DFT results

| Compound | Space group | Case | lab value | Method | Remark | Result |
|---|---|---|---|---|---|---|
| ScPd2Cd | Fm-3m | - | - | AM05 | - | atomic volume 17 Å³ per atom |
| orthorhombic Cr3Al2B2 | Cmmm, #65 | - | - | MVS | not the ground state | net spin moment 0.5 μB per atom |
| SrCoNiP2 | F222 | I-4m2 order | - | PBEsol | - | density of electronic states g(E) within roughly 0.4 eV on either side of the Fermi level 0.822 states/eV per atom; maximum atom-resolved spin moment 0.000 μB |
| monoclinic RuCu4Al5 | C2/m, #12 | - | - | HSE06 | - | density of electronic states g(E) within roughly 0.2 eV on either side of the Fermi level 0.275 states/eV per atom |
| VCd3 | Pm-3m | -1.5% uniaxial strain along [110], other dimensions held | - | BEEF-vdW | not the ground state | net spin moment 0.7 μB per atom |
| orthorhombic Hg5BeSe5Te | Pmm2, #25 | - | - | PBEsol | - | atomic volume 28 Å³ per atom |
| rhombohedral CoAg | R-3m, #166 | no spin | - | PBEsol | - | atomic volume 13 Å³ per atom |
| monoclinic In2Si2O7 | P21/m, #11 | on the lattice of Y2Si2O7 | - | r²SCAN | - | electron effective mass 0.35 m_0 |
| rhombohedral In7GaN5Sb3 | R3m, #160 | - | - | PBEsol | - | density of electronic states g(E) within roughly 0.4 eV on either side of the Fermi level 0.256 states/eV per atom |
| rhombohedral Mg4Pd3Cu | R-3m, #166 | - | - | optPBE-vdW | - | calculated band gap 0.0 eV |
| Cu4Ag2Al9 | P-1 | - | - | PET-MAD-S 1.6 (machine-learned potential) | - | elastic-constant Debye temperature T_D 362.5 K |
| CO2 phase III | - | at 0.5 GPa | - | r²SCAN+D4 | - | hole conductivity effective mass (directional harmonic mean) 2.580 m_0 |
| orthorhombic TiRh5 | Cmmm, #65 | - | - | r²SCAN | - | ΔE_f -0.4 eV atom⁻¹ |
| orthorhombic ordered Ba0.25Sr0.75O2 | Pmm2, #25 | +3.38% shear strain between [001] and [100] | - | TPSS | - | onset energy of strong light absorption (abs. coeff. 10/μm) 6.177 eV; R(589 nm) 7.644 %; n(589 nm) 1.764; k at 589 nm 0.000; n(193 nm) 2.144; k at 193 nm 0.204 |
| V2PtNi3 | P4/mmm | - | - | HSE06 | - | lowest q = 0 optical phonon frequency ν_opt (minus sign if imaginary) 79.01 cm⁻¹ |
| rhombohedral Sr2BiI | R-3m, #166 | - | - | r²SCAN | - | ΔE_f -1.5 eV atom⁻¹ |
| tetragonal InSbSe2 | P4/mmm, #123 | - | - | r²SCAN | - | atomic volume 26 Å³ per atom |
| monoclinic C3H5AuClN | P21/m, #11 | - | - | HSE06+D3 | doubtful | electron effective mass 2.21 m_0 |
| trigonal ZrSn3S7Te | P3m1, #156 | +0.8% uniaxial strain along [1-100] | - | rev-vdW-DF2 | - | atomic volume 24 Å³ per atom |
| cubic ZnIr2Ge | Fm-3m, #225 | - | - | r²SCAN | - | ΔE_f -0.2 eV atom⁻¹ |
| monoclinic C10H12N2 | Cc, #9 | at 2 GPa | - | r²SCAN0 | - | calculated band gap 4.5 eV |
| tetragonal MnFe2Pt2Pd5 | P4mm, #99 | - | - | PBEsol | - | atomic volume 14 Å³ per atom |
| trigonal HgZn5S5Se | P3m1, #156 | - | - | PBEsol | - | electron effective mass 0.14 m_0 |
| orthorhombic MnFe4Pt3Ni4 | Pmmm, #47 | - | - | HSE06 | doubtful: it relaxed to a cell whose proportions differ from the given one's by over 8% | net spin moment 1.8 μB per atom |
| Au2InSb | P4/mmm | - | - | LDA | - | density of electronic states g(E) within roughly 0.2 eV on either side of the Fermi level 0.400 states/eV per atom; average band velocity magnitude at E_F 10.33 10⁵ m/s |
| tetragonal MgScAlTe4 | I-4, #82 | +1% uniaxial strain along [110] | - | HSE06 | - | c 12.54 Å; D_calc 4.122 g/cm^3; average nearest-neighbor distance 2.682 Å; shortest Sc–X distance (X in the first shell) 2.799 Å; maximum distance from Sc to its first-shell neighbors 2.802 Å; mean strain normal to the load axis -0.285 % |
| monoclinic RbLiH2Br2Cl2 | C2, #5 | +2.4% uniaxial strain along [010], other dimensions held | - | r²SCAN | - | calculated band gap 5.2 eV |
| MgZnSeTe | Pmm2 | - | - | PBEsol | - | elastic-constant Debye temperature T_D 220.6 K |
| tetragonal CaAuAs | I41md, #109 | - | - | HSE06 | doubtful: it includes the strain energy of another functional's geometry | ΔE_f -0.9 eV atom⁻¹ |
| trigonal Ga4AlBAs6 | P3m1, #156 | +1% biaxial strain in the (11-20) plane | - | SevenNet-0 (machine-learned potential) | - | ΔE vs. the undeformed cell 1.537 meV/atom; average of the two in-plane principal stresses (tension taken as positive) 1.107 GPa |
| hexagonal Mn3P | P6322, #182 | - | Mn3P (I-4): volume 12.13 Å³/atom (diffraction) | PBEsol | not the ground state | atomic volume 13 Å³ per atom |
| monoclinic Au5Ni4 | C2/m, #12 | - | - | EAM (force field) | - | Voigt–Reuss–Hill shear modulus 33.48 GPa; modulus of elasticity (Hill average) 93.28 GPa; Poisson's ratio (Voigt–Reuss–Hill average) 0.393; polycrystalline P-wave velocity 3.500 km/s; aggregate shear-wave velocity V_S 1.469 km/s; elastic-constant Debye temperature T_D 202.8 K |